Simulation summary

formula & symmetry & functional & remark & result & observed \\
\hline
Cs6Fe4O9 & P1 & r2SCAN+rVV10 & - & maximum local moment m$_{max}$ 3.47 μB; magnetisation μ$_{0M}$ 0.00 T; energy gain of the FM state over the most stable alternative spin configuration -405 meV per magnetic atom & - \\
Mn$_{2}$HfSi$_{2}$ & I4/mmm & r2SCAN meta-GGA & - & maximum local moment m$_{max}$ 2.26 μB; magnetisation μ$_{0M}$ 0.71 T; magnitude of the spin polarization at the Fermi level 10 %; energy gain of the FM state over the most stable alternative spin configuration 20.8 meV per magnetic atom & - \\
KCuMnF7 & Imma & r2SCAN+U & - & maximum local moment m$_{max}$ 2.53 μB; magnetisation μ$_{0M}$ 0.00 T; energy gain of the FM state over the most stable alternative spin configuration -9 meV per magnetic atom & - \\
NaCo2O4 & Pmm2 & r2SCAN+U & - & maximum local moment m$_{max}$ 1.06 μB; magnetisation μ$_{0M}$ 0.00 T; energy gain of the FM state over the most stable alternative spin configuration -9 meV per magnetic atom & Na0.5CoO2 (alloy, Pmmn): ordered moment = 0.34 μB (for Co, Co1 site (larger moment), low temperature, neutron diffraction) \\
TcCrSr$_{2}$O$_{6}$ & P4/mmm & r2SCAN meta-GGA & - & maximum local moment m$_{max}$ 2.08 μB; magnetisation μ$_{0M}$ 0.00 T; magnitude of the spin polarization at the Fermi level 0.0 % & - \\
FeO & I-4m2 & r2SCAN+U & - & maximum local moment m$_{max}$ 3.31 μB; magnetisation μ$_{0M}$ 0.00 T; energy gain of the FM state over the most stable alternative spin configuration -126.6 meV per magnetic atom & FeO (Fm-3m): ordered moment = 4.03 μB (for Fe, for the composition Fe₀.₉₉O, at 8 K, by neutron diffraction, on a powder) \\
Ni$_{7}$Li & Fm-3m & DFT (PBE) & - & maximum local moment m$_{max}$ 0.60 μB; magnetisation μ$_{0M}$ 0.52 T; magnitude of the spin polarization at the Fermi level 69 %; energy gain of the FM state over the most stable alternative spin configuration 34 meV per magnetic atom & - \\
WMoCl6 & P1 & r2SCAN+rVV10 & - & maximum local moment m$_{max}$ 1.37 μB; magnetisation μ$_{0M}$ 0.00 T & - \\
Co2HTeO6 & P21 & r2SCAN meta-GGA & - & maximum local moment m$_{max}$ 2.80 μB; magnetisation μ$_{0M}$ 0.00 T; energy gain of the FM state over the most stable alternative spin configuration -37 meV per magnetic atom & - \\
MnCs$_{5}$O$_{4}$ & P-1 & r2SCAN meta-GGA & - & maximum local moment m$_{max}$ 2.99 μB; magnetisation μ$_{0M}$ 0.00 T; energy gain of the FM state over the most stable alternative spin configuration -23 meV per magnetic atom & - \\
CoN$_{2}$H$_{5}$Cl & P1 & r2SCAN+rVV10 & - & maximum local moment m$_{max}$ 2.35 μB; magnetisation μ$_{0M}$ 0.00 T; energy gain of the FM state over the most stable alternative spin configuration -85 meV per magnetic atom & - \\
VBaO$_{3}$ & P6$_{3}$/mmc & r2SCAN+U & - & maximum local moment m$_{max}$ 0.53 μB; magnetisation μ$_{0M}$ 0.00 T; energy gain of the FM state over the most stable alternative spin configuration -76.3 meV per magnetic atom & - \\
NdMnCuGe2 & I-4m2 & r2SCAN meta-GGA & 4f moments left out & maximum local moment m$_{max}$ 3.64 μB; magnetisation μ$_{0M}$ 0.49 T; magnitude of the spin polarization at the Fermi level 34 %; energy gain of the FM state over the most stable alternative spin configuration 60 meV per magnetic atom & - \\
UYB$_{8}$ & Cmmm & r2SCAN meta-GGA & - & maximum local moment m$_{max}$ 1.90 μB; magnetisation μ$_{0M}$ 0.00 T; magnitude of the spin polarization at the Fermi level 0.0 %; energy gain of the FM state over the most stable alternative spin configuration -95 meV per magnetic atom & - \\
CrFe$_{3}$Ca$_{4}$O$_{8}$ & P-42m & r2SCAN meta-GGA & - & maximum local moment m$_{max}$ 3.30 μB; magnetisation μ$_{0M}$ 0.00 T; magnitude of the spin polarization at the Fermi level 77 %; energy gain of the FM state over the most stable alternative spin configuration -112 meV per magnetic atom & - \\
VCaF$_{6}$ & Fm-3m & r2SCAN+U & the magnetic order is undecided & maximum local moment m$_{max}$ 0.79 μB; magnetisation μ$_{0M}$ 0.08 T; energy gain of the FM state over the most stable alternative spin configuration 0.0 meV per magnetic atom & - \\
EuAu2P2 & I4/mmm & r2SCAN meta-GGA & - & maximum local moment m$_{max}$ 6.81 μB; magnetisation μ$_{0M}$ 0.00 T; magnitude of the spin polarization at the Fermi level 0.0 %; energy gain of the FM state over the most stable alternative spin configuration -5 meV per magnetic atom & - \\
Bi$_{4}$Au$_{4}$Gd$_{3}$ & P-43m & r2SCAN meta-GGA & - & maximum local moment m$_{max}$ 7.07 μB; magnetisation μ$_{0M}$ 0.00 T; magnitude of the spin polarization at the Fermi level 0.0 %; energy gain of the FM state over the most stable alternative spin configuration -10.1 meV per magnetic atom & - \\
InAuPdGd & F-43m & r2SCAN meta-GGA & - & maximum local moment m$_{max}$ 7.07 μB; magnetisation μ$_{0M}$ 1.03 T; magnitude of the spin polarization at the Fermi level 10 %; energy gain of the FM state over the most stable alternative spin configuration 0.0 meV per magnetic atom & - \\
V$_{2}$MgCaO$_{4}$ & R-3m & r2SCAN meta-GGA & - & maximum local moment m$_{max}$ 2.12 μB; magnetisation μ$_{0M}$ 0.00 T; energy gain of the FM state over the most stable alternative spin configuration -229 meV per magnetic atom & - \\
CrCo$_{2}$LiO$_{4}$ & P1 & r2SCAN+U & - & maximum local moment m$_{max}$ 2.59 μB; magnetisation μ$_{0M}$ 0.95 T; energy gain of the FM state over the most stable alternative spin configuration -19 meV per magnetic atom & - \\
CuNaF$_{4}$ & P2$_{1}$/c & r2SCAN meta-GGA & - & maximum local moment m$_{max}$ 1.14 μB; magnetisation μ$_{0M}$ 0.00 T; energy gain of the FM state over the most stable alternative spin configuration -131 meV per magnetic atom & - \\
Ca3HgN & Cmcm & r2SCAN meta-GGA & - & maximum local moment m$_{max}$ 0.06 μB; magnetisation μ$_{0M}$ 0.02 T; magnitude of the spin polarization at the Fermi level 13 % & - \\
CrAlMnO$_{4}$ spinel & Imma & r2SCAN+U & the magnetic order is undecided & maximum local moment m$_{max}$ 4.02 μB; magnetisation μ$_{0M}$ 0.00 T; energy gain of the FM state over the most stable alternative spin configuration -27 meV per magnetic atom & CrAlMnO4 (spinel, Fd-3m): saturation moment per atom = 0.179 μB (0 K) \\
CrCs$_{3}$F$_{5}$ & P4/mbm & r2SCAN meta-GGA & the magnetic order is undecided & maximum local moment m$_{max}$ 3.07 μB; magnetisation μ$_{0M}$ 0.24 T; energy gain of the FM state over the most stable alternative spin configuration 0.0 meV per magnetic atom & - \\
BaNi$_{3}$V$_{2}$O$_{10}$H$_{2}$ & R-3m & r2SCAN+U & the magnetic order is undecided & maximum local moment m$_{max}$ 1.67 μB; magnetisation μ$_{0M}$ 0.34 T; energy gain of the FM state over the most stable alternative spin configuration 0.0 meV per magnetic atom & - \\
Ni$_{4}$Mg$_{3}$O$_{8}$ & R-3m & r2SCAN+U & - & maximum local moment m$_{max}$ 1.70 μB; magnetisation μ$_{0M}$ 0.00 T; energy gain of the FM state over the most stable alternative spin configuration -4 meV per magnetic atom & - \\
Ag2Ga3Cl13 & Cm & r2SCAN+D4 & - & maximum local moment m$_{max}$ 0.38 μB; magnetisation μ$_{0M}$ 0.00 T; energy gain of the FM state over the most stable alternative spin configuration -1 meV per magnetic atom & - \\
MnVO$_{7}$As & P1 & r2SCAN+U & - & maximum local moment m$_{max}$ 2.54 μB; magnetisation μ$_{0M}$ 0.00 T; energy gain of the FM state over the most stable alternative spin configuration -4 meV per magnetic atom & - \\
WCoB & P-62m & r2SCAN meta-GGA & - & maximum local moment m$_{max}$ 0.86 μB; magnetisation μ$_{0M}$ 0.00 T; magnitude of the spin polarization at the Fermi level 0.0 %; energy gain of the FM state over the most stable alternative spin configuration -9 meV per magnetic atom & - \\
Ni$_{4}$YbB & P6/mmm & r2SCAN meta-GGA & - & maximum local moment m$_{max}$ 0.46 μB; magnetisation μ$_{0M}$ 0.00 T; magnitude of the spin polarization at the Fermi level 0.0 %; energy gain of the FM state over the most stable alternative spin configuration -19 meV per magnetic atom & - \\
Fe$_{6}$Na$_{7}$O$_{13}$ & R-3 & r2SCAN+U & the magnetic order is undecided & maximum local moment m$_{max}$ 3.86 μB; magnetisation μ$_{0M}$ 0.44 T; energy gain of the FM state over the most stable alternative spin configuration -37 meV per magnetic atom & - \\